Calculated properties

PBE+D3(BJ) predicts that NbS2 (R-3m) has a lattice parameter a of 3.319 Å, a c lattice constant of 17.82 Å, a density of 4.601 g/cc, an average distance from each atom to its closest neighbor of 2.467 Å and a mean interlayer distance of 5.940 Å. As measured, NbS2 (phase not stated) has a density of 4.4 g/cm³.
GGA-PBEsol gives marcasite CrSb2(001) (4.7 Å thin film) (remark: not the ground state) a total magnetic moment per atom of 1.13 μ_B/atom.
GGA-PBEsol predicts that NiFe(110) (P4/mmm, tetragonal) (5.1 Å thin film) has an average distance from each atom to its closest neighbor of 2.412 Å, a vertical distance between the film's topmost and bottommost nuclei of 3.482 Å and a minimum interatomic distance of 2.394 Å.
r²SCAN predicts that a substitutional gallium impurity at the magnesium site (GaMg) (site 1 of 2) in CaMg3H8 (Immm, orthorhombic) (1/6 substitution) (remark: doubtful) has a net spin magnetization integrated over the cell of 0.481 μB and a highest spin magnetic moment among all atomic sites of 0.105 μB.
GGA-PBE gives SnPbSe2 (P4/mmm, tetragonal) a volume of 28.8 A^3/atom.
GGA-PBE predicts that the (11-20) surface of ZnSiP2 (R3m) (7.5 Å film) has a theoretical bandgap of 0.54 eV. In experiments on ZnSiP2 (chalcopyrite, I-42d), the band gap is 2.1 eV (earlier experiments on single crystals).
rVV10 gives a neutral tellurium-on-bismuth antisite defect (TeBi) in Pb2Bi2Te5 (P-3m1, trigonal) (simulation box of 36 atoms) a theoretical ε(lowest unoccupied) − ε(highest occupied) of 0.000 eV.
rSCAN predicts that the (0001) surface of CrSi2 (P6422) (8.4 Å film) (remark: doubtful: it includes the strain energy of another functional's geometry) has a surface formation energy of 1.96 J/m2.
GGA-PBEsol gives a substitutional cobalt impurity at the silicon site (CoSi) (next to 4 Si) in CSi3 (P-4m2, tetragonal) (1/24 substitution) a DOS near EF (about ±0.4 eV) of 0.229 states/eV per atom.
GGA-PBEsol predicts that O3-NaCoO2 (R-3m, rhombohedral) has a volume of 9.3 A^3/atom.
PBE+D3 predicts that a sheet of MgH4ZnO4 (P2/m, monoclinic) (1 ML) (remark: doubtful: it includes the strain energy of another functional's geometry) has a formation energy from the elements of -1.41 eV per atom.
r²SCAN+rVV10 gives a sheet of Zr2TiSe6 (C2/m, monoclinic) (layer count 2) an electron affinity of 5.43 eV.
r²SCAN+D3(BJ) predicts that Hf3ZrS5Se3 (Cm, monoclinic) has a volume of 23.6 A^3/atom.
PBE+D3(BJ) predicts that a sheet of LuOBiS2 (P4/nmm, tetragonal) (1 ML) has an electron affinity of 4.04 eV.
r²SCAN gives the (001) surface of SrSi2 (P4332) (8.1 Å film) a surface formation energy of 0.93 J/m2.
rSCAN gives PbCl2-type BaI2(001) (21.7 Å thin film) a VBM depth below vacuum of 6.12 eV.
LDA predicts that a neutral K-on-Lu antisite in KLuF4 (R-3m) (24-atom cell) has a net spin magnetization integrated over the cell of 1.997 μB and a highest spin magnetic moment among all atomic sites of 0.222 μB.
WC gives Al3P2As(100) (Imm2, orthorhombic) (11.8 Å thin film) (remark: doubtful: it includes the strain energy of another functional's geometry) a surface formation energy of 0.92 J/m2.
GGA-PBEsol predicts that KTaO3 (Pm-3m) has a volume of 12.7 A^3/atom. Measurements on KTaO3 (Pm-3m) find a volume of 12.69 Å³/atom (298 K, diffraction).
r²SCAN+rVV10 gives RbMnSb (P4/nmm, tetragonal) (at a (001) biaxial strain of -1.5%, indices referred to the ordered structure's axes) a highest spin magnetic moment among all atomic sites of 4.085 μB. As measured, unstrained RbMnSb (P4/nmm) has an ordered moment of 4.22 μB (powder, for Mn, 9.9 K, neutron diffraction).
GGA-PBEsol gives a (001) film of Co2Ni2Cu (about 12 Å thick (on the ordered crystal's own axes), with Ir for the outermost Co) a vacuum work function of 5.48 eV.
r²SCAN gives Pd(001) (11.7 Å thin film) an average distance from each atom to its closest neighbor of 2.751 Å, a vertical distance between the film's topmost and bottommost nuclei of 9.705 Å and a minimum interatomic distance of 2.747 Å.
GGA-PBE gives a neutral vacant nitrogen site (VN) (site 3 of 4) in HfTi2N3 (P2/m, monoclinic) (simulation box of 24 atoms) a mean radial shift ⟨Δr⟩ of the defect's first neighbours (negative if inward) of 0.077 Å and a max. displacement of host atoms of 0.097 Å.
GGA-PBE predicts that GeSi2N4(010) (P21/m, monoclinic) (7.4 Å thin film) has a VBM depth below vacuum of 5.84 eV.
GGA-PBE predicts that C40 TaSi2(0001) (6.6 Å thin film) has a surface formation energy of 2.34 J/m2.
LDA gives L12 Fe3Ni(111) (4.0 Å thin film) a theoretical bandgap of 0.00 eV.
GGA-PBEsol gives B27 TiSi(100) (9.6 Å thin film) a vacuum work function of 2.69 eV.
GGA-PBE gives Fe2CoNi(110) (P4/mmm, tetragonal) (5.4 Å thin film) a DOS near EF (about ±0.2 eV) of 1.127 states/eV per atom, a spin polarisation in the vicinity of the Fermi level of -71.50 % and a highest spin magnetic moment among all atomic sites of 2.886 μB.
GGA-PBE gives InCu3O2(0001) (R-3m, rhombohedral) (9.8 Å thin film) a vacuum work function of 4.55 eV.
HSE predicts that a sheet of Bi2InSbTe6 (Pm, monoclinic) (layer count 2) (remark: doubtful) has a VBM depth below vacuum of 5.41 eV.
LDA predicts that ordered Ta0.5Nb0.5 (Pm-3m, cubic) has a volume of 17.2 A^3/atom.
HSE03 predicts that a sheet of Ge3SSeTe (P3m1, trigonal) (layer count 2) has a theoretical bandgap of 0.00 eV.